Simulation summary

Cd3SnSe4 (space group P4/mmm)
functional: PBEsol
bulk modulus K: 67 GPa

Ag (space group Fm-3m)
functional: PET-OMAD-S (machine-learned potential)
bulk modulus K: 112 GPa
expt.: bulk modulus = 102 GPa (fcc, 298 K, from elastic constants)

tetragonal LiInO2
functional: PET-OMAD-S (machine-learned potential)
bulk modulus K: 114 GPa

defect chalcopyrite HgAl2Se4 (space group I-4)
functional: PBEsol
bulk modulus K: 37 GPa
expt.: bulk modulus = 66 GPa (defect chalcopyrite, second-order Birch-Murnaghan fit, high-pressure X-ray diffraction)

rock salt SrO (space group Fm-3m, No. 225), P = 12 GPa
functional: PBE
bulk modulus K: 136 GPa
expt.: SrO (Fm-3m) at ambient pressure: bulk modulus = 91.2 GPa

In3STe2 (space group P-3m1)
functional: PET-OMAD-S (machine-learned potential)
bulk modulus K: 50 GPa

TaNb2 (space group I4/mmm)
functional: PBEsol
bulk modulus K: 191 GPa

ordered Ba0.75Sr0.25Cl2 (space group Pm-3m, No. 221)
functional: PET-OMAD-S (machine-learned potential)
bulk modulus K: 33 GPa

NaSnAs (space group P6_3mc, No. 186)
functional: PBEsol
bulk modulus K: 29 GPa

galena (PbS) (space group Fm-3m)
functional: PBEsol
bulk modulus K: 59 GPa
expt.: bulk modulus = 58.6 GPa (galena, single crystal, 298 K, adiabatic)

NiRhAl (space group P3m1, No. 156)
functional: r²SCAN
bulk modulus K: 196 GPa

Al3BN4 (space group P-43m)
functional: PBEsol
bulk modulus K: 231 GPa

B2AlAs3 (space group I-4m2, No. 119)
functional: PBEsol
bulk modulus K: 109 GPa

HfSiC2 (space group P3m1, No. 156)
functional: PBEsol
bulk modulus K: 170 GPa

InBPSb (space group R3m, No. 160)
functional: PBEsol
bulk modulus K: 77 GPa

MgSe (space group Cmc2_1, No. 36)
functional: PBEsol
bulk modulus K: 48 GPa
expt.: MgSe (Fm-3m): bulk modulus = 62.8 GPa (powder, energy-dispersive X-ray diffraction under pressure)